DFT results

DFT (LDA) predicts that the (0 1 0) face of orthorhombic Co$_2$HfSi$_2$W (space group Pmc2$_1$) (21.2 Å thin film) has a work function Φ of 4.07 eV. Experimentally, GeSe (orthorhombic (GeS-type, Pnma)) has an ionisation energy of 5.47 eV (photoemission). HSE06@PBE gives a two-dimensional (2D) nanosheet of α-germanium monoselenide (layer number N = 1) an IP of 4.75 eV. rev-vdW-DF2 predicts that orthorhombic rhodium monogermanide (space group Pnma) has an electronic density of states near the Fermi level (within about 0.2 eV) of 0.496 states/eV per atom. DFT-r2SCAN gives HfTiNb2O8 (space group Cm) (remark: doubtful) an electronic density of states near the Fermi level (within about 0.4 eV) of 0.196 states/eV per atom. DFT-PBE gives the (0 1 0) face of orthorhombic titanium disilicide (space group Immm) (11.9 Å thin film) a density of states at the Fermi energy of 0.449 states/eV per atom. r2SCAN+rVV10 predicts that trigonal Ge$_3$Si$_2$Sn (space group P3m1) has an electronic density of states near the Fermi level (within about 0.4 eV) of 0.064 states/eV per atom. Experimentally, ZrN (Fm-3m) has a work function of 3.9 eV. rev-vdW-DF2 gives the (10$\bar{1}$0) face of hexagonal zirconium mononitride (space group P6$_3$/mmc) (5.5 Å thin film) a work function Φ of 3.59 eV. DFT (LDA) predicts that the (1 1 0) face of orthorhombic Ge$_4$ScTa (space group F222) (6.7 Å thin film) has a work function Φ of 4.63 eV. r2SCAN+rVV10 gives a neutral vacant Cl site in orthorhombic ClFPb (space group Pmmn) (-2% biaxial strain in the (100) plane, 24-atom supercell) a net spin magnetic moment per cell of 1 μ_B and a highest spin moment of any atom of 0.026 μ_B. DFT-PBE predicts that a neutral B interstitial defect in L10 iron platinum (space group P4/mmm) (+1.6% biaxial strain in the (001) plane, 32-atom supercell) (remark: doubtful) has a highest spin moment of any atom of 3.000 μ_B. DFT-r2SCAN predicts that the (0 0 1) face of orthorhombic sulphur (space group Cmmm) (10.3 Å thin film) has an electronic density of states near the Fermi level (within about 0.2 eV) of 0.490 states/eV per atom. revPBE predicts that the (10$\bar{1}$0) face of NiAs-type titanium(II) sulfide (11.3 Å thin film) (remark: doubtful: it includes the strain energy of another functional's geometry) has a specific surface energy of 0.87 J/m². DFT-PBEsol predicts that a (0001) slab of tantalum digermanide (ca. 11 Å thick, outermost germanium exchanged for aluminum) has an average nearest-neighbor distance ⟨d$_{NN}$⟩ of 2.636 Å, a z$_{max}$ − z$_{min}$ of the atomic positions of 9.301 Å and a minimum distance d$_{min}$ from a substitution site to any atom in the rest of the slab of 2.712 Å. DFT-r2SCAN gives a neutral O interstitial in SnSiO4 (space group C2221) (24-atom cell, from the pure elements) a formation energy of 1.64 eV. GW (G0W0 from PBE) predicts that rhombohedral LiNaNbO$_6$Ta (space group R3) has a computed band gap of 4.66 eV. PBEsol+D3 gives a Ge substitutional on Al in trigonal AlBNP (space group P3m1) (on 1 of 9 sublattice sites) a computed maximum gap around the Fermi energy of 0.719 eV and a computed gap between the highest occupied and lowest unoccupied levels of 0.000 eV.